First-principles data

According to r2SCAN+rVV10, Hf(BH4)2F2 [I-4] has a calculated bandgap of 3.30 eV.
At the HSE06 hybrid DFT level, K2In(HF2)S2 [#20] shows a calculated bandgap of 3.08 eV.
According to HSE06 hybrid DFT, GaAlO3 [R3c] has a calculated bandgap of 5.92 eV. As measured, GaAlO3 (alloy, R-3c) has a band gap of 6.45 eV (film, XPS energy-loss onset).
According to r2SCAN meta-GGA, Ba24Ir(BO3)8P7 [#164] has a calculated bandgap of 1.57 eV.
At the r2SCANh level, ZnBeS2 [#160] shows a calculated bandgap of 3.90 eV.
At the G0W0 with spin-orbit coupling level, Li2TaNbO4 [#187] shows a calculated bandgap of 2.26 eV.
At the HSE06 hybrid DFT level, BeGa2O4 [#148] shows a calculated bandgap of 5.00 eV.
According to r2SCAN meta-GGA, LaV2N4 [#63] has a calculated bandgap of 0.00 eV.
At the HSE06 hybrid DFT level, HfTiFe2 [#225] shows a calculated bandgap of 0.00 eV.
At the DD-RSH-CAM with spin-orbit coupling level, Be5Al6Ge5As16 [#81] shows a calculated bandgap of 0.88 eV.
At the r2SCANh level, Hf3N4 [Fd-3m] shows a calculated bandgap of 1.92 eV. Experimentally, Hf3N4 (cubic Th3P4 type, I-43d) has a band gap of 1.8 eV (nearly direct; spectroscopy combined with theory, soft X-ray spectroscopy).
At the HSE06 hybrid DFT level, Ti10NbV17S48 [#12] shows a calculated bandgap of 0.53 eV.